Computed values

formula & symmetry & case & method & result & observed \\
\hline
Al$_4$AsN$_2$Sb & Pmm2, No. 25 & - & HISS & DOS within ~0.4 eV of E$_F$ 0.137 states/eV per atom & - \\
Ca$_2$YZn$_3$ & P4/mmm, No. 123 & - & PET-MAD-S 1.6 (machine-learned potential) & compression modulus 44 GPa & - \\
BaGe$_2$Si$_2$ & P$\bar{3}$m1, No. 164 & - & GGA-PBEsol & atomic volume 23.6 Å3/atom & - \\
2H β-CCuNS & - & under biaxial strain of +0.5% in the (10$\bar{1}$0) plane & optPBE-vdW & calculated band gap 2.11 eV & unstrained CCuNS (P63mc): band gap = 3.6 eV \\